Crystal	Symmetry	System	Functional	Remark	Result	experimental value
monoclinic SrCaGe2Se4	P2/m	+2.4% biaxial strain in the (001) plane	DFT (PBEsol)	doubtful	mean electronic relative permittivity 10.56; long-wavelength refractive index (mean over directions) 3.250	-
β-silicon nitride	-	-	r²SCAN+D3(BJ)	-	mean electronic relative permittivity 4.005; long-wavelength refractive index (mean over directions) 2.001; birefringence (extraordinary less ordinary index) 0.021	electronic permittivity = 4, refractive index = 2.05 (β, at 589 nm, least principal value, depends strongly on additives or impurities)
tetragonal Rb2Po	I4/mmm	-	r2SCAN meta-GGA	-	mean electronic relative permittivity 3.493; long-wavelength refractive index (mean over directions) 1.869	-
orthorhombic OsSb4	C222_1	-	r2SCAN meta-GGA	doubtful	mean electronic relative permittivity 25.29; long-wavelength refractive index (mean over directions) 5.029	-
monoclinic BaSr3Ca2O6	C2/m	-	DFT (PBEsol)	-	mean electronic relative permittivity 3.965; long-wavelength refractive index (mean over directions) 1.991	-
K2TlVSe4	I-42m	at 0.5 GPa	DFT (PBEsol)	doubtful	mean electronic relative permittivity 7.076; long-wavelength refractive index (mean over directions) 2.660	-
tetragonal AgTlI4	I-4	at 3 GPa	r2SCAN meta-GGA	doubtful	mean electronic relative permittivity 6.739; long-wavelength refractive index (mean over directions) 2.596	-
orthorhombic BaCaI4	Cmmm	-	DFT (PBEsol)	-	mean electronic relative permittivity 3.593; long-wavelength refractive index (mean over directions) 1.895	-
SrCaMgSe3	C2/c	-	EV93	-	mean electronic relative permittivity 5.475; long-wavelength refractive index (mean over directions) 2.340	-
monoclinic NaHTe	C2	-	EV93	-	mean electronic relative permittivity 3.052; long-wavelength refractive index (mean over directions) 1.747	-
monoclinic Cd3PBrI2	Pm	+0.75% uniaxial strain along [010]	DFT (PBEsol)	doubtful	mean electronic relative permittivity 5.538; long-wavelength refractive index (mean over directions) 2.353	-
tetragonal Ga2SiTe	I-42d	+2% uniaxial strain along [001]	r2SCAN meta-GGA	doubtful	mean electronic relative permittivity 12.39; long-wavelength refractive index (mean over directions) 3.519	-
tetragonal Rb2NbSeBrCl4	I4mm	-	r2SCAN meta-GGA	-	mean electronic relative permittivity 3.415; long-wavelength refractive index (mean over directions) 1.848	-
rhombohedral InBAl3N5	R3m	-	DFT (PBEsol)	doubtful	mean electronic relative permittivity 5.521; long-wavelength refractive index (mean over directions) 2.350	-
monoclinic LiAg3In2Cl6	C2	-	DFT (PBEsol)	-	mean electronic relative permittivity 4.951; long-wavelength refractive index (mean over directions) 2.225	-
monoclinic K3La3S3TeSe2	Cm	-	r2SCAN meta-GGA	-	mean electronic relative permittivity 4.749; long-wavelength refractive index (mean over directions) 2.179	-
CsCu2BiCl6	R-3	at 1.5 GPa	DFT (PBEsol)	-	mean electronic relative permittivity 3.776; long-wavelength refractive index (mean over directions) 1.943; birefringence (extraordinary less ordinary index) -0.342	-
monoclinic Na5InO4	C2/m	-	DFT (PBEsol)	doubtful	mean electronic relative permittivity 3.611; long-wavelength refractive index (mean over directions) 1.900	-
rhombohedral NaLi2Ac3Sb3H3	R3	-	r2SCAN meta-GGA	-	mean electronic relative permittivity 9.918; long-wavelength refractive index (mean over directions) 3.149	-
tetragonal LiYS2	I-42d	-	EV93	-	mean electronic relative permittivity 3.964; long-wavelength refractive index (mean over directions) 1.991; birefringence (extraordinary less ordinary index) 0.056	-
tetragonal PbB2S4	I422	-	r2SCAN meta-GGA	-	mean electronic relative permittivity 6.966; long-wavelength refractive index (mean over directions) 2.639; birefringence (extraordinary less ordinary index) -0.078	-
trigonal RbCdBiF6	P312	on the lattice of RbHgBiF6	DFT (PBEsol)	-	mean electronic relative permittivity 2.298; long-wavelength refractive index (mean over directions) 1.516; birefringence (extraordinary less ordinary index) -0.133	-
rhombohedral CdIn2SnO6	R3	-1.5% uniaxial strain along [1-100]	DFT (PBEsol)	doubtful	mean electronic relative permittivity 5.103; long-wavelength refractive index (mean over directions) 2.259	-
monoclinic La2SeSPo	Cm	-	r2SCAN meta-GGA	-	mean electronic relative permittivity 7.362; long-wavelength refractive index (mean over directions) 2.713	-
monoclinic AlGa3P2Sb2	C2	-2% biaxial strain in the (100) plane	DFT (PBEsol)	doubtful	mean electronic relative permittivity 13.06; long-wavelength refractive index (mean over directions) 3.614	-
cubic Ra2ZrTiO6	Fm-3m	-	DFT (PBEsol)	-	mean electronic relative permittivity 5.794; long-wavelength refractive index (mean over directions) 2.407; birefringence (extraordinary less ordinary index) 0.000	-
tetragonal zinc aluminum selenide	P-42m	-	r²SCAN+D3(BJ)	-	mean electronic relative permittivity 5.690; long-wavelength refractive index (mean over directions) 2.385; birefringence (extraordinary less ordinary index) 0.003	-
kesterite Li2CuPS4	-	-	DFT-LDA	-	mean electronic relative permittivity 6.018; long-wavelength refractive index (mean over directions) 2.453; birefringence (extraordinary less ordinary index) 0.156	-
Ca3MgC8	Immm	-	r2SCAN meta-GGA	-	mean electronic relative permittivity 3.573; long-wavelength refractive index (mean over directions) 1.890	-
tetragonal SrMoS4	I4_1/a	-	LDA+U	doubtful	mean electronic relative permittivity 8.441; long-wavelength refractive index (mean over directions) 2.905	-
cubic radium selenide	Fm-3m	on the lattice of RaTe	r2SCAN meta-GGA	-	mean electronic relative permittivity 4.380; long-wavelength refractive index (mean over directions) 2.093; birefringence (extraordinary less ordinary index) 0.000	-
triclinic Na2TlBiIBr5	P1	-	r2SCAN meta-GGA	-	mean electronic relative permittivity 3.911; long-wavelength refractive index (mean over directions) 1.978	-